DFT results

formula, space group, system, functional, remark, result, experiment
Cr3MoB4, Cm, -, RPA@r²SCAN, -, mixing enthalpy with respect to Cmcm CrB and Cmcm MoB 32.15 meV/atom, -
Br3LiSn, R3c, "tin-site aluminum (AlSn), 1 in 8", HSE, -, theoretical largest energy gap near the Fermi level 1.980 eV; theoretical energy gap between occupied and unoccupied states 1.980 eV; total magnetization of the cell 1 μ_B; maximum local spin moment 0.336 μ_B, -
GaSnBi, -, "(110) film, about 12 Å thick, with In for the outermost Ga", r²SCAN, -, electronic DOS in a window of about ±0.2 eV centered on the Fermi energy 0.574 states/eV per atom, -
La2Pt3HfGe4, C222, "Sb substituting for Ge (site 1 of 3), 1 in 12", r²SCAN, -, lattice parameter a 6.136 Å; lattice constant b 6.140 Å; lattice constant c 10.89 Å; mean dopant–neighbour distance over the 4 closest atoms 2.620 Å; volumetric strain based on volume per atom 1.408 %, -
Ag8Al, I4/mmm, "(100) face, 4.3 Å film", HISS, -, theoretical band-gap energy 0.00 eV, -
AuCuF6, R-3, -, rVV10, doubtful: it includes the strain energy of another functional's geometry, ΔHf -1.27 eV atom⁻¹, -
PtPdNi2, R-3m, -, MACE-MPA-0 (machine-learned potential), -, incompressibility 201 GPa, -
AlNi2Ti2, P4/mbm, -, HSE, -, electronic DOS in a window of about ±0.2 eV centered on the Fermi energy 0.401 states/eV per atom, -
Br4Co3CrTe4, P1, -, r²SCAN+rVV10, doubtful, net spin moment 0.25 μB per atom, -
In3Pd2Sc3, P-62m, -, optB88-vdW, -, theoretical band-gap energy 0.00 eV, -
AuBr4Cl2CuRb2, I4/mmm, "(100) face, 14.8 Å film", HSE, doubtful: it includes the strain energy of another functional's geometry, surface energy σ 0.09 J/m2, -
Mo11W, Immm, "neutral vacant molybdenum site (VMo) (site 2 of 5), 24-atom cell, W-rich", mBEEF, doubtful: it includes the strain energy of another functional's geometry, formation energy E_f 3.53 eV, -
AgCaP, P-62m, -, r²SCAN, -, ΔHf -0.87 eV atom⁻¹, -
Hf3NZn3, Fd-3m, "zinc-site gallium (GaZn) (12-fold site), 1 in 12", AM05, -, electronic DOS in a window of about ±0.4 eV centered on the Fermi energy 0.581 states/eV per atom, -
Au2Ni4Sn7, C2/m, "(100) face, 13.2 Å film", r²SCAN+rVV10, -, electronic DOS in a window of about ±0.2 eV centered on the Fermi energy 0.432 states/eV per atom, -
Mg2Sc4SnSi3, Amm2, -, PET-OMat-S (machine-learned potential), -, incompressibility 81 GPa, -
S3Sc4, Cmmm, -, LDA, -, electronic DOS in a window of about ±0.4 eV centered on the Fermi energy 0.557 states/eV per atom, -
O6RbScSe2, P63mc, -, LDA, -, theoretical largest energy gap near the Fermi level 4.174 eV; theoretical energy gap between occupied and unoccupied states 4.174 eV, "optical gap 4.9 eV (298 K, UV-vis diffuse reflectance)"
Cd2Mg2S3Se, Cm, "(010) face, 4.1 Å film", PBEsol+D3(BJ), -, ionization potential (IP) 6.30 eV, -
Al3AsSb2, I-4m2, "neutral antimony-on-aluminum antisite defect (SbAl) (next to 2 As and 2 Sb), 54-atom cell, from the pure elements", mBEEF, doubtful: it includes the strain energy of another functional's geometry, formation energy E_f 2.14 eV, -
Mo2Se8TaW, Imm2, "molybdenum-site aluminum (AlMo), 1 in 4", r²SCAN+D3(BJ)-ATM, -, substitution energy E_sub 2.81 eV, -
Ga2Pd2YZn, P-3m1, "(11-20) face, 4.3 Å film", HSE, doubtful, electronic DOS in a window of about ±0.2 eV centered on the Fermi energy 0.419 states/eV per atom, -
AlCuNi2, I4/mmm, "(100) face, 7.4 Å film", mBEEF, doubtful: it includes the strain energy of another functional's geometry, surface energy σ 2.15 J/m2, -
LiIr2AgO6, R3, "neutral Li vacancy, 40-atom cell, from the pure elements", r²SCAN, doubtful: it includes the strain energy of another functional's geometry, formation energy E_f 4.05 eV, -
Ga5PtRh4, P4/mmm, "(110) face, 4.1 Å film", GAM, doubtful: it includes the strain energy of another functional's geometry, surface energy σ 1.50 J/m2, -
AsCu3S4, P-43m, "arsenic-site boron (BAs), 1 in 4", BEEF-vdW, -, electronic DOS in a window of about ±0.4 eV centered on the Fermi energy 0.478 states/eV per atom, -
AsI6MnTl, P312, "(11-20) face, 11.0 Å film", PET-OMat-S (machine-learned potential), -, surface energy σ 0.08 J/m2, -
C7Hf4Zr3, R3m, -, WC, -, electronic DOS in a window of about ±0.4 eV centered on the Fermi energy 0.156 states/eV per atom, -
Bi2CuPd9, P4/mmm, "bismuth-site lead (PbBi), 1 in 4", r²SCAN+SOC, -, electronic DOS in a window of about ±0.4 eV centered on the Fermi energy 0.692 states/eV per atom, -
NbO4W, I41md, -, r²SCAN+SOC, -, electronic DOS in a window of about ±0.4 eV centered on the Fermi energy 0.319 states/eV per atom, -
Ga2SeTe, P3m1, "atomically thin sheet, 3 layers", r²SCAN+D3(BJ), -, cleavage energy 0.27 J/m2, -
BMgO3Rb, P213, "neutral lithium at an interstitial site (Li_{i}), 24-atom cell", r²SCAN, -, maximum host-atom displacement 0.357 Å, -